Pt$_8$PdAu$_3$ [C2/m, No. 12] by optB88-vdW (remark: doubtful: it includes the strain energy of another functional's geometry) => formation enthalpy 0.1 eV/atom
Ta$_3$Pd [Pm$\bar{3}$n, No. 223] by HSE06 hybrid DFT (remark: doubtful: it includes the strain energy of another functional's geometry) => formation enthalpy -0.2 eV/atom
PtSnTe$_3$S [P3m1, No. 156], uniaxially strained by +0.5% along [11$\bar{2}$0] by rVV10 => atomic volume 27 A^3/atom
SrCuSi [P4/nmm, No. 129] by HSE06 hybrid DFT => formation enthalpy -0.3 eV/atom
CaO, uniaxially strained by +1.6% along [110] by DFT-LDA => theoretical band gap 3.4 eV; vs measured: unstrained CaO (NaCl type, Fm-3m): band gap 7.0 eV (approximate value)
AuAg4In [P3m1] by r2SCAN meta-GGA => atomic volume 18 A^3/atom
BaIn2Ga2 [I4/mmm] by r2SCAN meta-GGA => a-axis length 4.788 Å, c lattice constant 11.30 Å, density ρ 6.494 g/cm^3, average nearest-neighbor distance ⟨d$_{NN}$⟩ 2.882 Å, smallest first-neighbour distance of barium 3.616 Å, d$_{max}$ from Ba to its first coordination shell 3.703 Å
Bi2O2Se [I4/mmm], at 5 GPa by OFR2 => theoretical lowest direct bandgap 1.679 eV
ZnZrIrNi [F$\bar{4}$3m, No. 216], fixed MgZrIrNi cell by HSE06 hybrid DFT => D(E) averaged from about 0.2 eV below to about 0.2 eV above E$_F$ 0.287 states/eV per atom
ZnSiN2 [I-42d] by DFT (PBEsol) (remark: without LO-TO splitting) => highest-frequency Γ mode without LO–TO splitting 884 cm^-1
chalcopyrite ZnSnAs$_2$ [I$\bar{4}$2d, No. 122] by PBE0 => atomic volume 25 A^3/atom; vs measured: volume 25.04 Å³/atom (diffraction)
W$_2$Cu [Fmmm, No. 69], fixed W$_2$Ag cell by SCAN => D(E) averaged from about 0.2 eV below to about 0.2 eV above E$_F$ 0.682 states/eV per atom, average electron speed at the Fermi level 4.825 10⁵ m/s
LuTaO$_4$ [I4$_1$/a, No. 88] by DFT (PBEsol) => low-frequency dielectric constant 26; vs measured: LuTaO4 (M'-type fergusonite, P2/a, P2/c): static permittivity 16.2 (ceramic, 300 K, infrared reflectivity fit)
MgZnSeS [Cc] by r2SCAN meta-GGA => formation enthalpy -1.2 eV/atom
ordered Zr$_{0.5}$Ti$_{0.5}$ [P$\bar{3}$m1, No. 164], 4/4 SL by HSE12 => D(E) averaged from about 0.4 eV below to about 0.4 eV above E$_F$ 0.634 states/eV per atom
L10 CoPt by SevenNet-l3i5 (machine-learned potential) (remark: without LO-TO splitting) => highest-frequency Γ mode without LO–TO splitting 223 cm^-1
TeS2 [C2], +3.6% biaxial strain in the (100) plane by HSE06+D3(BJ) => theoretical band gap 1.5 eV
Hf2ZrGeO8 [C222] by DFT (PBEsol) => formation enthalpy -3.0 eV/atom
TiCuAl [Immm, No. 71] by PET-OMAD-S (machine-learned potential) => atomic volume 14 A^3/atom
SrBaNBr [R$\bar{3}$m, No. 166] by DFT (PBEsol) (remark: doubtful) => directionally averaged hole effective mass (harmonic mean) 2.969 m_0
YRuIr [Imma, No. 74] by HSE06 hybrid DFT => Debye temperature from elastic constants 244.4 K
BaLaAu2Sn2 [C2/m] by r2SCAN meta-GGA (remark: doubtful: it relaxed to a cell whose proportions differ from the given one's by over 8%) => atomic volume 29 A^3/atom
GaAl2BN4 [I-42m] by PET-MAD-S 1.6 (machine-learned potential) => bulk modulus B$_0$ 224 GPa
Pd$_2$AuIn [P4/mmm, No. 123] by r2SCAN meta-GGA => Debye temperature from elastic constants 272.7 K